Computed values

- YCoGaTe5 (P1): r2SCAN+rVV10 volume 29.6 Å³/atom
- Y4B (P2/m): DFT (r2SCAN) (remark: the magnetic order is undecided) magnetic moment 0.37 μB/atom
- B2O3 (R-3c): DFT (r2SCAN) density 2.27 g/cm³, energy above competing phases 38 meV/atom, cohesive energy 6.69 eV/atom [expt.: B2O3 (amorphous): density = 1.8 g/cm³; B2O3 (phase not stated): cohesive energy = 6.467 eV per atom (heats of formation)]
- Mn2CoPd (Fm-3m): DFT (r2SCAN) magnetic moment 2.32 μB/atom
- Cu3Si3B2 (P-1), no spin: DFT (r2SCAN) volume 12.3 Å³/atom
- Ti5Ni8Ga3 (Pm-3m): DFT-PBEsol density 7.58 g/cm³, energy above competing phases 57 meV/atom, states at Fermi level 0.81 per eV per atom
- NiUO4 (I4_1md): r2SCAN+U magnetic moment 0.00 μB/atom
- Zr2CuSi (I4_1md): DFT (r2SCAN) magnetic moment 0.00 μB/atom
- TiO2 (C2/c), (111) surface: DFT (r2SCAN) surface energy 0.96 J/m2 [expt.: TiO2 (rutile, P42/mnm): mean surface energy = 2.2 J/m² (surface enthalpy)]
- NaCo9Si4 (I4/mcm): DFT (r2SCAN) volume 12.0 Å³/atom
- MgO (Pa-3): DFT (r2SCAN) volume 11.1 Å³/atom [expt.: MgO (Fm-3m): volume = 9.34 Å³/atom (diffraction)]
- Sr2Mg3O5 (Cmcm): DFT (r2SCAN) density 4.01 g/cm³, energy above competing phases 75 meV/atom, cohesive energy 5.19 eV/atom
- Mo3N4 (Pnnm): DFT (r2SCAN) density 7.52 g/cm³, cohesive energy 5.70 eV/atom, states at Fermi level 0.03 per eV per atom
- HfRuTaO7 (P21/c): r2SCAN+rVV10 density 8.11 g/cm³, energy above competing phases 84 meV/atom, cohesive energy 6.71 eV/atom
- ScTiMn4(10-17) slab (R3m): DFT (r2SCAN) surface energy 1.94 J/m2
- Ag2ZnSnS3 (Cm): r2SCAN+rVV10 density 5.61 g/cm³, energy above competing phases 68 meV/atom, cohesive energy 3.39 eV/atom
- AuHfTiO5 (P2_1/c): r2SCAN+U density 8.40 g/cm³, energy above competing phases 57 meV/atom
- CoSc2Se4 (Fd-3m): r2SCAN+rVV10 largest atomic moment 2.40 μB, magnetisation 0.00 T, lead of parallel spins over the best other order -23.9 meV per magnetic atom
- HfNb2O7 (P2_1/c): r2SCAN+rVV10 formation energy -3.19 eV/atom
- MnFeHfN3 (Pm): DFT (r2SCAN) volume 11.7 Å³/atom
- AgHgCl4 (P2_1/c): r2SCAN+rVV10 formation energy -0.68 eV/atom
- TbTiTaN4 (Pnma): r2SCAN+rVV10 formation energy -1.73 eV/atom
- Bi4PoTe4Se (C2/m), start: HSE06: G0W0 from HSE06 with spin-orbit coupling margin of the class by G0W0 0.57 eV, inversion energy by G0W0 (negative if inverted) -0.57 eV, lasting inversion energy by G0W0 -0.57 eV
- Cd7Fe23O40 (P1): r2SCAN+U magnetic moment 0.00 μB/atom